First-principles data

Crystal, Symmetry, Case, Theory, Remark, Calculated E_g [eV], expt.
S3 Sr4 (101̄1) surface, "R3̄m, #166", film thickness 7.3 Å, HSE06, -, 0.00, -
Cd3 Mg1 S1 Te3 (112̄0) surface, "R3m, #160", film thickness 11.2 Å, LDA, -, 1.45, -
W5Ag2, C2/m, "(110) surface, 8.7 Å film", HSE12s, -, 0.00, -
Al1 Ca1 Ga1 Zn2 (100) surface, "I4̄m2, #119", film thickness 4.1 Å, LDA, -, 0.00, -
Hf1 Zr2 (101̄0) surface, "P6/mmm, #191", film thickness 12.9 Å, HISS, -, 0.00, "bulk Hf1 Zr2 (phase not stated): band gap 0 eV (a metal, no gap)"
C4 Hf3 Mo2 N2 Ti1, "C2, #5", -, HSE06, -, 0.00, -
Cu2 Ni3 Ru1, "P3m1, #156", -, BEEF-vdW, -, 0.00, -
Co1 Ge1 Ti1 (100) surface, "Pnma, #62", film thickness 9.2 Å, LDA, -, 0.00, -
Hf2 In5 Lu1, "Cmmm, #65", -, HSE06, -, 0.00, -
RbCsAu4P2, F222, -, revPBE0, -, 2.44, -
Al1 Ru3 Sc2 (100) surface, "Cmmm, #65", film thickness 6.5 Å, r2SCAN, -, 0.00, -
BaAl2S4, Cccm, -, r2SCAN, -, 4.16, "BaAl2S4 (cubic, Pa-3): band gap 4.1 eV"
Co1 Ni1 Pt1 Si3, "Pm, #6", -, HSE06, -, 0.00, -
Au4In, I4/m, "(100) surface, 9.9 Å film", HSE06, -, 0.00, -
Ga3 In3 Se1 Te5, "Cm, #8", "nanosheet, number of layers: 2", r2SCAN+D3(BJ), -, 1.49, -
Ti3Ir2NiGa2Si, Amm2, -, MVS, -, 0.00, -
H2 Pd1 Rb2, "I4/mmm, #139", -, rSCAN, -, 1.33, -
Au2 In1 Th1 (110) surface, "Fm3̄m, #225", film thickness 12.5 Å, r2SCAN+SOC, -, 0.00, -
Fe5 Pt1 (112̄0) surface, "R3̄m, #166", film thickness 7.7 Å, PBEsol, not the ground state, 0.00, -
SrAuSbTe3, P21/m, "(010) surface, 4.4 Å film", PBEsol, -, 0.49, -
Au3 In1 Sn4 Sr2, "P4̄m2, #115", -, PBEsol, -, 0.00, -
B1 Pt1 (112̄0) surface, "P3̄m1, #164", film thickness 7.7 Å, HSE06, -, 0.00, -
Mg1 Zr1, -, "(001) surface slab, t_film ≈ 10 Å, surface ∥ parent {100}_cubic, outermost Mg → Cd", HSE06, -, 0.00, -
Mo2 P3, "Amm2, #38", -, PBEsol, -, 0.00, -
O4 Ta1 Y1, "I4₁md, #109", -, HSEsol, -, 4.76, "O4 Ta1 Y1 (P2/c): optical gap 5.1 eV (at an unstated temperature, from absorption and luminescence, on a powder)"
Mo1 Ta1 (110) surface, "P4mm, #99", film thickness 4.5 Å, HSE06, -, 0.00, -
Cs1 K2 Pt2 Rb1 Te4, "C2, #5", -, LDA, -, 0.79, -
Cd1 Ni1 Pd10, "C2/m, #12", -, HSE06, -, 0.00, -
Ir5 Ti1, "Cmmm, #65", -, HSE06, -, 0.00, -
SrAl, R-3m, -, r2SCAN, -, 0.00, -
ordered InAs₀.₂Sb₀.₈ (112̄0) surface, "R3̄m, #166", film thickness 6.3 Å, rev-vdW-DF2, -, 0.00, -
Fr1 Lu1 S2, -, "(112̄0) surface slab, about 8 Å thick, orientation given in the ordered crystal's axes, with cesium in place of the outermost francium", HSE06, -, 3.31, -